Computed values

formula; space group; case; method; result; measured
Ga₇P₆As; Imm2, orthorhombic; uniaxially strained by +1% along [100]; GGA-PBE; "unit-cell edge length a 3.958 angstrom; lattice parameter b 27.41 angstrom; c lattice constant 5.510 angstrom; crystal density 4.161 g/cm^3; mean nearest-neighbor separation 2.390 angstrom; d_min(Ga–first shell) 2.379 angstrom"; -
ordered Hf₀.₂₅Zr₀.₇₅Se₂; R-3m, rhombohedral; -; r2SCAN meta-GGA; "unit-cell edge length a 4.998 angstrom; c lattice constant 37.27 angstrom; crystal density 6.697 g/cm^3; mean nearest-neighbor separation 2.675 angstrom; d_min(Hf–first shell) 2.643 angstrom; distance from Hf to its farthest first-shell neighbor 2.913 angstrom"; -
GdAu₄C₄; P4₂/nnm, tetragonal; -; PBE+U; "unit-cell edge length a 8.933 angstrom; c lattice constant 4.357 angstrom"; -
lutetium nickel borocarbide (LuNi₂B₂C); I4/mmm, tetragonal; (110) plane strained biaxially by +1.2%; GGA-PBEsol; "unit-cell edge length a 3.441 angstrom; c lattice constant 10.60 angstrom; crystal density 8.631 g/cm^3; mean nearest-neighbor separation 1.841 angstrom; d_min(C–first shell) 1.498 angstrom; distance from C to its farthest first-shell neighbor 1.498 angstrom"; unstrained LuNi2B2C (I4/mmm): a = 3.464, c = 10.631 Å (diffraction)